Simulation summary

Crystal; Symmetry; System; Theory; Result; lab value
Na3V4B10F2; R-3m; -; r2SCAN; net spin moment 0.0 μ_B/atom; -
Cs3SeS4; P-1; -; r2SCAN+rVV10; bulk modulus B0 12 GPa; -
Sr23SiO24; Pm; -; r2SCAN; "crystal density 4.89 g/cm³; energy above the lowest-energy combination of other phases 72 meV per atom; cohesion energy 5.28 eV atom⁻¹"; -
CaGe(BO3)2; R-3c; -; HSE06; computed minimum direct band gap 6.91 eV; -
Hf3Pt3Sb4 (hafnium platinum antimonide); I-43d; -; HSEsol; "computed minimum direct band gap 1.53 eV; computed band gap including spin-orbit coupling 1.15 eV; crystal density 13.26 g/cm³; energy above the lowest-energy combination of other phases 46 meV per atom"; -
ZnSiN2; P-4m2; Ar_i center; r2SCAN, against HSE06's band edges; "donor CTL below the CB minimum 2.46 eV; depth of the defect's deepest level from the nearer band edge 1.66 eV"; -
Ti3HgC2 (titanium mercury carbide); P63/mmc; -; r2SCAN; "crystal density 7.73 g/cm³; energy above the lowest-energy combination of other phases -14 meV per atom; cohesion energy 5.77 eV atom⁻¹; density of states at the Fermi energy 0.34 per eV per atom"; -
CaHgO2 (calcium mercury oxide); P63/mmc; -; r2SCAN; average volume per atom 17 Å³ per atom; -
B2SeS; Cm; -; the study of doping limits (r2SCAN+rVV10, against HSE06's band edges); "p-type Fermi level limit above Ev -1.57 eV; n-type Fermi-level pinning position below the conduction band edge 0.22 eV"; -
Fe2Rh3Pd intermetallic; P4/mmm; (101) facet; r2SCAN; surface formation energy 2.4 J/m2; -
Ru4GeSi5; Pca21; start: r²SCAN; GW (G0W0@r2SCAN); computed band-gap energy 1.0 eV; -
CsScSe2 (cesium scandium selenide); C2/c; -; HSE06; formation enthalpy -1.7 eV atom⁻¹; -
Ti3CuSi3 (titanium copper silicide); Cmcm; -; r2SCAN; mean formation energy of a set of vacancies 2.13 eV; -
BaLaScRuSiO3; P4/nmm; (001) facet; r2SCAN; surface formation energy 0.6 J/m2; -
BeSiN2; P212121; -; r2SCAN; formation enthalpy -1.4 eV atom⁻¹; -
Sr2HfO4 (strontium hafnium oxide); Pbam; -; r2SCAN; "crystal density 6.68 g/cm³; energy above the lowest-energy combination of other phases 47 meV per atom; cohesion energy 6.46 eV atom⁻¹"; -
Mo4CoIr3; Pmm2; neutral Co vacancy; r2SCAN; total magnetic moment change ΔM upon vacancy formation 0.87 Bohr magnetons; -
Ni3Rh2 intermetallic; Immm; (017) facet; r2SCAN; surface formation energy 2.1 J/m2; -
Cu2Ge2Se3; I213; -; r2SCAN+rVV10; "crystal density 5.19 g/cm³; energy above the lowest-energy combination of other phases 135 meV per atom; cohesion energy 3.62 eV atom⁻¹"; -
Li4Sr2YAlSiN6; Cm; -; r2SCAN; bulk modulus B0 87 GPa; -
Sr3NTe; Cmcm; -; r2SCAN; "crystal density 4.40 g/cm³; energy above the lowest-energy combination of other phases 97 meV per atom; cohesion energy 3.62 eV atom⁻¹; density of states at the Fermi energy 0.21 per eV per atom"; -
ZnGaPS; R3m; Si_P center; the study of a defect (r2SCAN, against HSE06's band edges, with one trapped carrier's self-interaction removed); defect formation energy at mid-gap under the most favorable growth conditions 0.65 eV; -
MnAl2Ge; Cmcm; -; r2SCAN; computed band-gap energy 0.0 eV; -
Nb3Te2 (niobium telluride); I4/mmm; (001) facet; r2SCAN+rVV10; electron work function 3.9 eV; -
Rh3Al; I4/mmm; -; r2SCAN; "crystal density 10.20 g/cm³; energy above the lowest-energy combination of other phases 67 meV per atom; cohesion energy 5.49 eV atom⁻¹; density of states at the Fermi energy 0.66 per eV per atom"; Rh3Al (phase not stated): density 10.089 g/cm³ (X-ray)
AgFeS2 (silver iron sulfide); Pna21; -; HSE06; "computed minimum direct band gap 1.94 eV; computed band gap including spin-orbit coupling 1.83 eV"; AgFeS2 (I-42d): band gap 0.88 eV (nanostructure, optical measurements on nanowire ensembles)
Mn3Co2As5; P63/mmc; (10-10) surface; r2SCAN; surface formation energy 1.0 J/m2; -
Ti4O5 (titanium oxide); Im-3m; -; r2SCAN; "crystal density 4.92 g/cm³; cohesion energy 6.60 eV atom⁻¹; density of states at the Fermi energy 0.238 per eV per atom"; -
Cs2CrO4 (cesium chromium oxide); Pnma; (102) facet, non-spin-polarized; r2SCAN+U; surface formation energy 0.2 J/m2; -
K4AgBiSe (potassium silver bismuth selenide); Imma; -; r2SCAN+rVV10; formation enthalpy -0.7 eV atom⁻¹; -
Ti3Te2O12; P321; -; HSE06; "computed minimum direct band gap 3.70 eV; computed band gap including spin-orbit coupling 3.69 eV"; -
Ag3Al5S9 (silver aluminum sulfide); P1; -; r2SCAN; net spin moment 0.0 μ_B/atom; -